[AM05] Sc₆Ga₂N (space group No. 225), +1% biaxial strain in the (001) plane: calculated VBM–CBM gap = 0.00 eV
[DFT-PBEsol] Rb2Li2TeSe (space group Imma): mean high-frequency relative permittivity = 4.415, long-wavelength refractive index n∞ averaged over polarisation directions = 2.101
[GW (G0W0 from r2SCAN)] Rb2Na2HfTe4 (space group C222): calculated Eg^dir = 3.631 eV
[OFR2] Sr₂InTaO₆ (space group No. 12): volume per atom = 13.4 Å^3/atom; vs experiment: volume = 13.61 Å³/atom (diffraction)